Calculated properties

According to r2SCAN meta-GGA, Hf2CO (space group R3m) (remark: doubtful) has an average band velocity magnitude at EF of 3.398 10⁵ m/s.

At the DFT (PBEsol) level, hcp Zn (space group P6_3/mmc) (-2.4% biaxial strain in the (0001) plane) (remark: doubtful) shows an average band velocity magnitude at EF of 13.71 10⁵ m/s and a ΔE vs. the undeformed cell of 8.165 meV atom⁻¹.

According to DFT (PBEsol), B2 ScRu (space group Pm-3m) (remark: doubtful) has an average band velocity magnitude at EF of 5.147 10⁵ m/s.

According to DFT (PBE), AsAlNSb (space group R3m) (on the lattice of InAlNSb) (remark: doubtful) has an average band velocity magnitude at EF of 5.873 10⁵ m/s.

At the r2SCAN meta-GGA level, VTaSi2 (space group P-6m2) shows an average band velocity magnitude at EF of 3.419 10⁵ m/s, a direction-averaged Drude plasma frequency of 3.424 eV, a bare in-plane plasma frequency ωp,ab of 2.816 eV, a Drude plasma frequency for light polarized along c of 4.395 eV, an orientation-averaged ρλ product of 17.20 10⁻¹⁶ Ω m² and a ρλ perpendicular to the c-axis of 23.27 10⁻¹⁶ Ω m².

According to DFT (PBEsol), B11 TiAg (space group P4/nmm) (+1.5% biaxial strain in the (001) plane) (remark: doubtful) has an average band velocity magnitude at EF of 2.827 10⁵ m/s and a ΔE vs. the undeformed cell of 3.423 meV atom⁻¹.

At the r2SCAN meta-GGA level, TaTiMo (space group P3m1) (remark: doubtful) shows an average band velocity magnitude at EF of 3.438 10⁵ m/s.

According to DFT (PBE), breithauptite (NiSb) (space group P6_3/mmc) (remark: doubtful) has an average band velocity magnitude at EF of 6.176 10⁵ m/s.

At the WC level, L12 PdCu3 (space group Pm-3m) (+0.8% biaxial strain in the (001) plane) (remark: doubtful) shows an average band velocity magnitude at EF of 6.948 10⁵ m/s.

At the DFT (PBEsol) level, fcc Ag shows an average band velocity magnitude at EF of 14.15 10⁵ m/s, a VRH shear modulus G of 35.72 GPa, a polycrystalline Young's modulus (Hill) of 97.44 GPa, a second-order elastic constant C11 of 144.8 GPa, a second-order elastic constant C12 of 106.9 GPa and a second-order elastic constant C44 of 54.45 GPa. Measurements on it find a shear modulus of 30.3 GPa (293 K, isotropic aggregate), a Young's modulus of 82.7 GPa (293 K, isotropic aggregate), a C11 of 124 GPa (single crystal, 300 K), a C12 of 93 GPa (cubic, single crystal, 298 K, adiabatic) and a C44 of 46.1 GPa (A1, single crystal, 298 K, adiabatic).

According to r2SCAN meta-GGA, L12 ScGa3 (-2.25% biaxial strain in the (111) plane, other dimensions held) (remark: doubtful) has an average band velocity magnitude at EF of 6.325 10⁵ m/s.

According to DFT (PBE), LiGa (space group Fd-3m) (-2% biaxial strain in the (001) plane) has an average band velocity magnitude at EF of 6.310 10⁵ m/s, a ΔE vs. the undeformed cell of 1.872 meV atom⁻¹ and an average of the two in-plane principal stresses (tension taken as positive) of -1.194 GPa.

According to DFT-LDA, TaWMo2 (space group Fm-3m) (remark: doubtful) has an average band velocity magnitude at EF of 7.252 10⁵ m/s.

At the DFT-LDA level, YSi2 (space group P6/mmm) (remark: doubtful) shows an average band velocity magnitude at EF of 6.547 10⁵ m/s.

According to rev-vdW-DF2, hcp Re (remark: doubtful) has an average band velocity magnitude at EF of 5.039 10⁵ m/s.

According to DFT (PBEsol), hcp Mg (space group P6_3/mmc) (remark: doubtful) has an average band velocity magnitude at EF of 9.198 10⁵ m/s and a νH of 0.273. Experimentally, it has a Poisson's ratio of 0.29 (isotropic).

At the PW91 level, CaGe (space group Cmcm) (remark: doubtful) shows an average band velocity magnitude at EF of 3.840 10⁵ m/s.

According to DFT-LDA, L12 Ni3Ge (+0.8% uniaxial strain along [111]) has an average band velocity magnitude at EF of 1.631 10⁵ m/s.

According to DFT (PBE), B2 ZrRu (space group Pm-3m) (+1.5% biaxial strain in the (001) plane) (remark: doubtful) has an average band velocity magnitude at EF of 5.665 10⁵ m/s.

At the WC level, NbC (space group P63/mmc) (on the lattice of NbN) (remark: doubtful) shows an average band velocity magnitude at EF of 4.421 10⁵ m/s.

At the DFT (PBEsol) level, WNb (space group Pm-3m) (remark: doubtful) shows an average band velocity magnitude at EF of 8.311 10⁵ m/s.

At the DFT (PBEsol) level, CrB-type CaSi (remark: doubtful) shows an average band velocity magnitude at EF of 3.429 10⁵ m/s.

At the RPBE level, CsAu2 (space group P6/mmm) (remark: doubtful) shows an average band velocity magnitude at EF of 9.466 10⁵ m/s.

At the DFT (PBEsol) level, AgAl (space group P-3m1) shows an average band velocity magnitude at EF of 8.559 10⁵ m/s, a direction-averaged Drude plasma frequency of 6.679 eV, a bare in-plane plasma frequency ωp,ab of 7.056 eV, a Drude plasma frequency for light polarized along c of 5.852 eV, an orientation-averaged ρλ product of 11.76 10⁻¹⁶ Ω m² and a ρλ perpendicular to the c-axis of 10.36 10⁻¹⁶ Ω m².